Simulation summary

* 9R-ZnS: DD-RSH-CAM computed band gap 4.2 eV; vs measured: ZnS (zincblende, F-43m): band gap = 3.66 eV (300 K)
* TlGaPBi (Cc): DFT-r2SCAN avg. NN distance at the Tl site (2 neighbors) 2.662 angstrom
* monoclinic CuZr2 (C2/m), P = 2.5 GPa: PET-MAD-S 1.6 (machine-learned potential) (remark: without LO-TO splitting) ω_max(Γ) 236 cm^-1
* rhombohedral Mg2Ga2O5 (R3m): DFT (LDA) average electron effective mass 0.27 m₀
* B3As2Sb (Imm2), +2.4% biaxial strain in the (010) plane: DFT-PBEsol (remark: doubtful) low-frequency dielectric constant 11
* monoclinic Y4AsP2Se (P2/m), (001)-plane biaxial strain: -0.75%: DFT-r2SCAN average volume per atom 23 Å³ per atom
* tetragonal NbPd2Al (P4/mmm), P = 2 GPa: DFT-r2SCAN lowest q = 0 optical phonon frequency ν_opt (minus sign if imaginary) 117.3 cm^-1
* CsLiI2 (P4/nmm), +3% uniaxial strain along [001]: GW (G0W0 from r2SCAN) computed band gap 5.5 eV
* K2LaYO4 (P2/m), +1.12% shear strain between [010] and [001]: DFT-PBEsol low-frequency dielectric constant 17
* tetragonal KNaZrCl6 (I-4): DFT-PBEsol (remark: doubtful) orientationally averaged effective hole mass (harmonic average) 2.108 m₀
* monoclinic InSbS4 (P2/m), -1.5% strain applied along the [010] axis: r2SCAN0 computed band gap 2.0 eV
* monoclinic Hg4SeTe3 (Pm): DFT-r2SCAN (remark: without LO-TO splitting) ω_max(Γ) 158 cm^-1
* tetragonal LaTaN2S (P4mm): DFT-PBEsol K_0 113 GPa
* BeZn3S3Se (R3m): DFT-PBEsol average electron effective mass 0.18 m₀
* MoCu2 (P6/mmm): DFT-PBEsol K_0 212 GPa
* tetragonal LiLa2CuO2S2 (P-4m2), (100)-plane biaxial strain: -1.6%: evGW0@r2SCAN computed band gap 3.7 eV
* orthorhombic HfZr2CN2 (Imm2): TM DOS near E_F (about ±0.2 eV) 0.279 states/eV per atom
* monoclinic Ca3In3S3I2Cl (Cm): LAK (remark: doubtful) average electron effective mass 1.09 m₀
* orthorhombic TiAu4Al (Cmmm): DFT-HSE06 (remark: without LO-TO splitting) ω_max(Γ) 240 cm^-1
* YPt3P (P4mm), -2% biaxial strain in the (001) plane: r2SCAN+SOC DOS near E_F (about ±0.2 eV) 0.388 states/eV per atom, total energy per atom referenced to zero strain 13.40 meV per atom, average in-plane normal stress (+ tensile, − compressive) -6.531 GPa
* orthorhombic HfSi2GeO8 (Cmm2): DFT (LDA) enthalpy of formation -2.9 eV per atom
* hexagonal Y3Sc3CuSi2 (P-62m): DFT-PBEsol K_0 77 GPa
* orthorhombic K2MgH3F (Immm), P = 3 GPa: r2SCAN+D4 low-frequency dielectric constant 6
* CdI2-type SiS2, -0.5% strain applied along the [11-20] axis: optB88-vdW (remark: without LO-TO splitting) ω_max(Γ) 552 cm^-1; vs measured: unstrained SiS2 (bulk chain structure of edge-sharing tetrahedra, Ibam): highest zone-centre phonon = 630 cm⁻¹ (Raman)
* rhombohedral Mg2YN (R-3m): PET-OMat-S (machine-learned potential) average volume per atom 19 Å³ per atom
* 15R-SiC, -0.8% strain applied along the [11-20] axis: DFT-r2SCAN lowest q = 0 optical phonon frequency ν_opt (minus sign if imaginary) 169.8 cm^-1
* monoclinic SnCSi3 (Cm): AM05 (remark: doubtful: it includes the strain energy of another functional's geometry) enthalpy of formation 0.3 eV per atom
* rhombohedral CuAlS2 (R-3m): MACE-MPA-0 (machine-learned potential) average volume per atom 19 Å³ per atom; vs measured: CuAlS2 (I-42d): volume = 18.57 Å³/atom (diffraction)
* In4AlSb5 (R3m): PET-OMat-S (machine-learned potential) enthalpy of formation -0.1 eV per atom
* cubic VCo (Pm-3m): AM05 DOS near E_F (about ±0.2 eV) 1.208 states/eV per atom, Fermi velocity averaged over the Fermi surface 2.493 10⁵ m/s, DOS spin polarization near E_F 56.71 %, largest local spin magnetic moment μ_spin 1.194 μB
* trigonal Hf2C (P-31m): PET-OMAD-S (machine-learned potential) enthalpy of formation -0.7 eV per atom
* monoclinic ZrTi3Si4 (Cm): DFT-r2SCAN DOS near E_F (about ±0.4 eV) 0.422 states/eV per atom, highest phonon frequency at q = 0 for the cell used in the calculation 467.6 cm^-1, enthalpy of mixing ΔH_mix from the Cmcm end members ZrSi and TiSi 35.45 meV per atom